{"compound": "K2Cd6Sn3", "space_group": "P-62m", "method": "r2SCAN+rVV10", "K0 [GPa]": 34}
{"compound": "TaTe5", "space_group": "Cmcm", "method": "r2SCAN+rVV10", "K0 [GPa]": 23}
{"compound": "red ZnP2", "method": "r2SCAN", "K0 [GPa]": 77, "experiment": "bulk modulus = 62.91 GPa (listed as experimental)"}
{"compound": "Dy2Er3S7", "space_group": "C2/m", "method": "r2SCAN", "K0 [GPa]": 87}